Simulation summary

PbTl$_2$CdBa$_2$ (No. 156) / r2SCAN meta-GGA / volume: 34.3 Å³ per atom
CeRuCu (Pnma) / r2SCAN meta-GGA / volume: 17.9 Å³ per atom
NdAuBi2 (P4/nmm) / r2SCAN+rVV10 / volume: 26.8 Å³ per atom
IrBa$_2$H$_2$ (No. 139) / r2SCAN+D3 / volume: 25.2 Å³ per atom
KCu2ZnH5 (I4/mcm) / r2SCAN meta-GGA / volume: 11.4 Å³ per atom
FeGd$_2$LiO$_6$ (No. 14) / DFT (PBE) / volume: 11.1 Å³ per atom
TlBI4 (I41/amd) / r2SCAN meta-GGA / volume: 42.4 Å³ per atom
YCo4P3 (P4/mmm) / DFT (PBE) / volume: 12.9 Å³ per atom
AgKSe (No. 194) / r2SCAN+rVV10 / volume: 26.4 Å³ per atom [measured: AgKSe (P4/nmm): volume = 25.84 Å³/atom (diffraction)]
TiSBr (Pmmn) / r2SCAN+rVV10 / volume: 21.6 Å³ per atom
Tl$_{10}$SeI$_8$ (No. 1) / DFT (PBE) / volume: 46.4 Å³ per atom
Ni$_{12}$Lu$_2$P$_7$ (No. 174) / r2SCAN meta-GGA / volume: 12.0 Å³ per atom
ThCs$_2$Br$_6$ (No. 225) / HSEsol / volume: 39.0 Å³ per atom
Ir$_3$Os$_6$Ta (No. 160) / r2SCAN meta-GGA / volume: 14.4 Å³ per atom
La2Cu2Ag (P4/mbm) / DFT (PBE) / volume: 23.7 Å³ per atom
KO$_2$ (No. 15) / r2SCAN meta-GGA / volume: 19.2 Å³ per atom [measured: KO2 (I4/mmm): volume = 18.16 Å³/atom (diffraction)]
InNbTe2 (P-6m2) / r2SCAN meta-GGA / volume: 29.2 Å³ per atom
SrTlF$_3$ (No. 129) / HSE06 hybrid DFT / volume: 20.3 Å³ per atom
ThTlF$_5$ (No. 11) / r2SCAN meta-GGA / volume: 16.1 Å³ per atom
monoclinic Ge(PO4)(OH) (Cc) / r2SCAN+D4 / volume: 9.8 Å³ per atom
Cu$_3$U$_3$P$_4$ (No. 220) / DFT (PBE) / volume: 17.5 Å³ per atom
Sr$_2$NI (No. 166), spin-unpolarized / r2SCAN+rVV10 / volume: 26.6 Å³ per atom [measured: Sr2NI (R-3m): volume = 26.83 Å³/atom (diffraction)]
tetragonal MoSrO$_4$ / r2SCANh / volume: 14.5 Å³ per atom [measured: volume = 14.55 Å³/atom (diffraction)]
KAlS2 (P212121) / r2SCAN meta-GGA / volume: 25.1 Å³ per atom
ScNbO$_6$Te (No. 143) / HSE06 hybrid DFT / volume: 12.9 Å³ per atom
GaBe$_4$Fe (No. 216) / r2SCAN meta-GGA / volume: 9.1 Å³ per atom
Fe$_2$Li$_5$Si$_2$O$_9$ (No. 2) / r2SCAN+U / volume: 8.1 Å³ per atom
CrCsCl$_3$ (No. 15) / r2SCAN+U+rVV10 / volume: 27.4 Å³ per atom [measured: CrCsCl3 (P63mc): volume = 28.38 Å³/atom (diffraction)]
GeTa$_2$Te$_4$ (No. 14) / r2SCAN meta-GGA / volume: 27.9 Å³ per atom
AlCuRbF$_6$ (No. 99) / r2SCAN meta-GGA / volume: 13.9 Å³ per atom
MoBeO$_4$ (No. 216) / r2SCAN meta-GGA / volume: 19.7 Å³ per atom
Y$_2$SiIBr (No. 156) / r2SCAN+rVV10 / volume: 30.5 Å³ per atom